{"compound": "PtMn", "space_group": "Pm-3m", "method": "AM05", "remark": "not the ground state", "magnetic moment per atom [μ_B/atom]": 2.2}
{"compound": "Pd5Hf", "space_group": "Cmmm", "method": "r2SCAN", "mass density [g/cm^3]": 12.64, "avg. NN distance r_NN [angstrom]": 2.773, "lattice parameter a [angstrom]": 3.998, "cell length b [angstrom]": 11.70, "lattice constant c [angstrom]": 3.991, "average of the 12 shortest interatomic distances from the Hf site [angstrom]": 2.793}
{"compound": "Fe2Co3Si", "space_group": "P-3m1", "method": "vdW-DF-cx", "magnetic moment per atom [μ_B/atom]": 1.6}
{"compound": "Sn3As4", "space_group": "P-43m", "method": "PET-OMat-S (machine-learned potential)", "volume per atom [A^3/atom]": 29}
{"compound": "Y4GaSi3", "space_group": "Cm", "method": "HSE06", "E_form [eV atom⁻¹]": -0.9}
{"compound": "TaTiW8", "space_group": "P-1", "method": "OFR2", "remark": "doubtful: it includes the strain energy of another functional's geometry", "E_form [eV atom⁻¹]": -0.1}
{"compound": "CsSrAlI6", "space_group": "P312", "method": "PET-OMAD-S (machine-learned potential)", "volume per atom [A^3/atom]": 49}
{"compound": "YGaN2", "space_group": "P-4m2", "system": "+1% uniaxial strain along [100], other dimensions held", "method": "HSE06", "theoretical minimum direct energy gap [eV]": 2.832}
{"compound": "RbIrS2", "space_group": "R-3m", "method": "LDA", "m_h* (harmonic average over directions) [m_0]": 0.807}
{"compound": "GaAlS2", "space_group": "P-6m2", "method": "r2SCAN", "remark": "doubtful: it includes the strain energy of another functional's geometry", "E_form [eV atom⁻¹]": -0.9}
{"compound": "HgGa2Se2", "space_group": "R-3m", "method": "MS2", "m_h* (harmonic average over directions) [m_0]": 0.906}
{"compound": "ZrCuIn2", "space_group": "P4/mmm", "method": "TM", "volume per atom [A^3/atom]": 19}
{"compound": "Lu3GaAlN5", "space_group": "I4mm", "system": "on the lattice of Sc3GaAlN5", "method": "r2SCAN", "avg. NN distance r_NN [angstrom]": 2.099, "average of the 6 shortest interatomic distances from the Lu site [angstrom]": 2.204}
{"compound": "alpha-AgAlO2", "system": "under biaxial strain of -1.6% in the (0001) plane", "method": "r2SCAN0", "theoretical minimum direct energy gap [eV]": 5.218}
{"compound": "TaNbWMo", "space_group": "P4mm", "method": "HSE06", "minimum optical phonon frequency ω_min at the Γ point (imaginary modes negative) [cm-1]": 119.2}
{"compound": "Y3PdZn2", "space_group": "P4/mmm", "method": "PET-OMat-S (machine-learned potential)", "E_form [eV atom⁻¹]": -0.6}
{"compound": "HfV3S6", "space_group": "R-3", "method": "r2SCAN", "E_form [eV atom⁻¹]": -1.1}
{"compound": "NaCaLuH6", "space_group": "P-6", "system": "-0.5% biaxial strain in the (0001) plane", "method": "r2SCAN", "static dielectric constant κ": 12}
{"compound": "Ti3Ag", "space_group": "P4/mmm", "method": "r2SCAN", "E_form [eV atom⁻¹]": 0.0}
{"compound": "Ca2ScTaO6", "space_group": "Fm-3m", "method": "r2SCAN+D3(BJ)-ATM", "remark": "doubtful", "m_h* (harmonic average over directions) [m_0]": 1.274}
{"compound": "Cs3Rb3Zn2HgTe3", "space_group": "Imm2", "method": "PBEsol", "mean clamped-ion dielectric constant": 6.724, "static refractive index n(0) averaged over directions": 2.593}
{"compound": "β-Cr2N", "space_group": "P-31m", "experimental value": "volume = 9.97 Å³/atom (diffraction)", "method": "PBEsol", "volume per atom [A^3/atom]": 9}
{"compound": "HfTiO4", "space_group": "Pmc2_1", "method": "r2SCAN", "remark": "without LO-TO splitting", "ω_max(Γ) [cm-1]": 986}
{"compound": "K2HSeI", "space_group": "P2_1/m", "method": "TM", "E_form [eV atom⁻¹]": -1.1}
{"compound": "Cs4Ba3SrAs2Sb2", "space_group": "Fmm2", "method": "r2SCAN", "theoretical electronic band gap [eV]": 1.3}
{"compound": "Sn2Si3Ge3", "space_group": "Pm", "system": "uniaxially strained by +1% along [001]", "method": "LDA", "volume per atom [A^3/atom]": 24}
{"compound": "Sc6TaSbO2", "space_group": "Fm-3m", "method": "r2SCAN+rVV10", "theoretical electronic band gap [eV]": 0.0}
{"compound": "Sr2ZnO3", "space_group": "Immm", "method": "HSE06", "E_form [eV atom⁻¹]": -2.2}
{"compound": "TiSi3C4", "space_group": "R3m", "method": "AM05", "m_e* [m_0]": 0.86}
{"compound": "Zn2GeSiSb4", "space_group": "I-42m", "method": "optB88-vdW", "remark": "doubtful: it includes the strain energy of another functional's geometry", "E_form [eV atom⁻¹]": 0.0}
{"compound": "YHfAu4", "space_group": "P4/mmm", "method": "PET-OMAD-S (machine-learned potential)", "remark": "without LO-TO splitting", "ω_max(Γ) [cm-1]": 176}
{"compound": "In2AlBAs4", "space_group": "Amm2", "system": "under biaxial strain of +0.75% in the (001) plane", "method": "r2SCAN", "remark": "without LO-TO splitting", "ω_max(Γ) [cm-1]": 515}